rev-vdW-DF2 predicts that NbWSe2Te2 (space group P3m1) has an atomic volume of 23.7 Å³/atom. PBEsol predicts that Cs2SiP2 (space group Ibam) (-1.5% uniaxial strain along [010]) has an a of 7.428 angstrom, a unit cell dimension b of 13.86 angstrom, a c of 6.145 angstrom, a mass density of 3.736 g/cm³, an avg. NN distance r_NN of 2.747 angstrom and a smallest first-neighbour distance of silicon of 2.279 angstrom. Measurements on Cs2SiP2 (Ibam) find a = 7.462, b = 14.127, c = 6.196 Å (diffraction, on the paper's own axes). MS2 gives CsCl (space group Pm-3m) (-4.5% biaxial strain parallel to (110), zero out-of-plane strain) a softest optical mode frequency at q = 0 (negative if unstable) of 103.5 cm-1. LDA predicts that chalcopyrite AgGaS2 (-1% biaxial strain parallel to (001)) has an E_strained − E_unstrained of 1.023 meV atom⁻¹ and an average in-plane normal stress (+ tensile, − compressive) of -0.748 GPa. LDA predicts that ReSSe (space group P6_3mc) has a density of states N(E) averaged over approximately E_F ± 0.2 eV of 0.687 states/eV per atom. r2SCAN+D3(BJ) gives TiSn2SSe5 (space group P3m1) (remark: doubtful: the gap is so narrow that the bands may be inverted) a CBM effective mass of 0.72 m_e. MACE-MPA-0 (machine-learned potential) gives a freestanding sheet of Al2SeS (biaxial in-plane strain ε = +2%) an E_strained − E_unstrained of 6.773 meV atom⁻¹ and an average in-plane stress σ_2D (+ tensile, − compressive) of 1.707 N/m. PBE gives WHf3S4Te4 (space group P3m1) a density of states N(E) averaged over approximately E_F ± 0.4 eV of 0.537 states/eV per atom.